First-principles data

Q: What does PBEsol give for Nb₅Si (Cmmm)?
A: The V/N is 16.8 Å3/atom.

Q: What does rMS-RPBEl give for Cs2MgTiTe4 (I-42m)?
A: The V/N is 42.9 Å3/atom.

Q: What does PBEsol give for SnV₃ (P4/mmm)?
A: The V/N is 14.8 Å3/atom.
Experimentally, SnV3 (Pm-3n) has a volume of 15.23 Å³/atom (diffraction).

Task: estimate the PBEsol result for ordered Sc₀.₅Ga₀.₂₅Al₀.₂₅N (P4/mmm) (4.5 GPa).
Answer: V/N 10.0 Å3/atom

Task: estimate the vdW-DF3-opt2 result for ordered Mg₀.₂Cd₀.₈Se₀.₈S₀.₂ (P1).
Answer: V/N 27.7 Å3/atom

Q: What does optB88-vdW give for MoP (P6̄m2) ((0001) plane strained biaxially by +1.5%)?
A: The V/N is 15.0 Å3/atom.
As measured, unstrained MoP (P-6m2) has a volume of 14.35 Å³/atom (diffraction).

Task: estimate the OFR2 result for ordered Mg₀.₅Zn₀.₅S (P4̄m2).
Answer: V/N 20.8 Å3/atom

Task: estimate the PBEsol result for AgRh₂Ca₂ (C2/m).
Answer: V/N 20.5 Å3/atom

Task: estimate the r2SCAN result for cubic Ni₄N ((001) plane strained biaxially by +2.4%).
Answer: V/N 10.4 Å3/atom

Q: What does PBEsol give for Li₂NaN₉ (C2/m)?
A: The V/N is 11.9 Å3/atom.

Task: estimate the r2SCAN result for Al₃Ru₄Mo (P4/mmm).
Answer: V/N 13.6 Å3/atom

Q: What does PET-MAD-S 1.6 (machine-learned potential) give for ordered In₀.₂₅Ga₀.₂₅Al₀.₅Sb₀.₅As₀.₅ (Cm)?
A: The V/N is 27.2 Å3/atom.

Q: What does r2SCAN give for BiAgCd (P6₃mc)?
A: The V/N is 25.6 Å3/atom.

Q: What does vdW-DF3-opt1 give for SnGeSSe (Pmn21)?
A: The V/N is 23.3 Å3/atom.

Task: estimate the PET-OMat-S (machine-learned potential) result for WN (P6₃mc).
Answer: V/N 11.9 Å3/atom
In experiments on WN (P-6m2), the volume is 10.23 Å³/atom (diffraction).

Q: What does HISS give for InBa₂O₃F (P4/nmm)?
A: The V/N is 17.1 Å3/atom.